Q: What does PET-OMat-S (machine-learned potential) give for CaAu4Ag2 (I4/mmm)?
A: The modulus of rigidity (Hill average) is 22.18 GPa, the E_VRH is 61.24 GPa, the elastic stiffness constant C11 is 118.1 GPa, the elastic stiffness constant C12 is 72.52 GPa, the elastic stiffness constant C13 is 60.91 GPa and the elastic stiffness constant C33 is 147.0 GPa.

Q: What does vdW-DF3-opt1 give for TiTaW2Mo4 (R-3m)?
A: The electronic DOS in a window of about ±0.4 eV centered on the Fermi energy is 0.639 states/eV per atom.

Q: What does r2SCAN+D3(BJ)-ATM give for a neutral phosphorus vacancy (site 3 of 7) in In4Ga2AlP7 (R3m) (42 atoms per supercell) (remark: doubtful)?
A: The net spin magnetic moment per cell is 0.107 μ_B and the highest spin magnetic moment among all atomic sites is 0.018 μ_B.

Q: What does DFT (LDA) give for HgTeSe2 (C2/m) (remark: doubtful: it relaxed to a cell whose proportions differ from the given one's by over 8%; without LO-TO splitting)?
A: The highest phonon wavenumber at q = 0 (without LO–TO splitting) is 207 cm^-1.

Q: What does DFT (PBEsol) give for a neutral barium vacancy in BaMgCuAs2 (I-4m2) (25 atoms per supercell)?
A: The electronic DOS in a window of about ±0.4 eV centered on the Fermi energy is 0.507 states/eV per atom.

Task: estimate the DFT (r2SCAN) result for a (0 1 0)-oriented surface of double perovskite La2CoPtO6 (d_slab = 8.7 Å).
Answer: net spin moment 0.37 μB per atom

Q: What does r2SCAN+SOC give for Sc5IrPt4 (P4/mmm)?
A: The calculated E_gap is 0.00 eV.

Q: What does DFT (LDA) give for gold at the platinum position in Hf2PtNiSi2 (R3m) (1 of 4 replaced) (remark: doubtful: it includes the strain energy of another functional's geometry)?
A: The substitution energy E_sub is 1.89 eV.

Q: What does hybrid DFT (HSE06) give for a (1 1 0)-oriented surface of HgZn2S3 (P2_1) (d_slab = 7.6 Å)?
A: The calculated E_gap is 2.82 eV.

Q: What does DFT (r2SCAN) give for Ga substituting for Co in MnCoPtZn (F-43m) (1 in 8) (remark: doubtful)?
A: The net spin magnetic moment per cell is 40.14 μ_B.

Q: What does PET-OMAD-S (machine-learned potential) give for the (001) surface of Sc2TiNbGe2 (P-4m2) (14.6 Å film)?
A: The surface formation energy is 0.93 J m-2.

Task: estimate the DFT (PBEsol) result for ScAlGe (P4/nmm).
Answer: average volume per atom 17.6 A^3/atom

Q: What does DD-RSH-CAM give for tin at the cadmium position in wurtzite CdTe (1 of 18 replaced)?
A: The calculated largest gap near EF is 1.292 eV and the calculated HOMO-LUMO gap is 1.292 eV.
As measured, CdTe (P63mc) has a band gap of 1.47 eV (film, UV-Vis absorption).

Q: What does hybrid DFT (HSE06) give for neutral silver on the magnesium site (12-fold site) in BaMg6Ag4 (P-6m2) (33-atom supercell, elemental reference states) (remark: doubtful: it includes the strain energy of another functional's geometry)?
A: The energy of formation is 0.10 eV.

Task: estimate the DFT (PBEsol) result for the (001) surface of MgH2OCl2 (Pnma) (5.6 Å film).
Answer: electron affinity χ 1.78 eV

Task: estimate the rVV10 result for a neutral tellurium vacancy (site 1 of 3) in Sb3AsTe3 (C2/m) (42-atom supercell, elemental reference states).
Answer: energy of formation 1.50 eV

Q: What does DFT (r2SCAN) give for the (10-10) surface of CoNi2Zn (R-3m) (3.6 Å film)?
A: The electronic DOS in a window of about ±0.2 eV centered on the Fermi energy is 0.707 states/eV per atom, the spin polarization near EF is -53.06 % and the highest spin magnetic moment among all atomic sites is 2.212 μ_B.

Q: What does DFT (PBEsol) give for a neutral palladium vacancy (site 4 of 5) in MnPd14Ga (P4/mmm) (32-atom supercell, elemental reference states)?
A: The energy of formation is 1.24 eV.

Task: estimate the MS-B86bl result for Ti substituting for Sc (site 2 of 3) in Sc3HfC2Sb2 (P3m1) (1 in 12) (remark: doubtful: it includes the strain energy of another functional's geometry).
Answer: substitution energy E_sub 0.22 eV

Task: estimate the hybrid DFT (HSE06) result for a (10-10)-oriented surface of Hf6Sn2Ge (P-62m) (d_slab = 6.5 Å).
Answer: work function φ 4.13 eV

Task: estimate the DFT (r2SCAN) result for a neutral indium vacancy (site 5 of 7) in In7N2P2Sb3 (R3m) (42-atom supercell, elemental reference states).
Answer: energy of formation 1.28 eV

Q: What does DFT (LDA) give for a (1 1 0)-oriented surface of Ru3Pt5 (P4/mmm) (d_slab = 5.8 Å) (remark: doubtful: it includes the strain energy of another functional's geometry)?
A: The surface formation energy is 3.02 J m-2.

Q: What does rVV10 give for a neutral tungsten vacancy (site 2 of 2) in Ta2W2S3Se5 (P3m1) (48-atom supercell, elemental reference states)?
A: The energy of formation is 4.42 eV.

Q: What does HISS give for a freestanding sheet of MgMn2Cl6 (C2/m) (2 layers thick) (remark: not the ground state)?
A: The net spin moment is 1.11 μB per atom.

Q: What does DFT (LDA) give for a (1 1 0)-oriented surface of Pd8AgGa2 (C2/m) (d_slab = 3.8 Å)?
A: The work function φ is 5.16 eV.

Task: estimate the hybrid DFT (HSE06) result for FrAgSnCl2F4 (C2) (remark: doubtful).
Answer: hole conductivity effective mass (directional harmonic mean) 5.693 m_e

Q: What does DFT (r2SCAN) give for a (0 1 0)-oriented surface of Na3BrI2 (Immm) (d_slab = 9.4 Å)?
A: The surface formation energy is 0.14 J m-2.

Task: estimate the PBEsol+DMFT result for LaRhGeO (P4/nmm).
Answer: largest lasting magnetic moment of any d shell in the paramagnetic regime 0.017 μ_B, max. instantaneous d moment 1.189 μ_B and QP mass enhancement 1.048

Task: estimate the HSE06+D3 result for MgSn4ZnO6 (Cm).
Answer: calculated E_gap 1.27 eV

Q: What does hybrid DFT (HSE06) give for iridium at the lithium position in ilmenite LiNbO3 (1 of 8 replaced) (remark: doubtful: it includes the strain energy of another functional's geometry)?
A: The substitution energy E_sub is 7.45 eV.

Task: estimate the DFT (r2SCAN) result for a (11-20)-oriented surface of InGa2AlP4 (P3m1) (d_slab = 7.8 Å).
Answer: electron affinity χ 3.74 eV

Q: What does AM05 give for a neutral N interstitial in Zr6RhAs2 (P31m) (27-atom cell, from the pure elements) (remark: doubtful: it includes the strain energy of another functional's geometry)?
A: The energy of formation is -2.07 eV.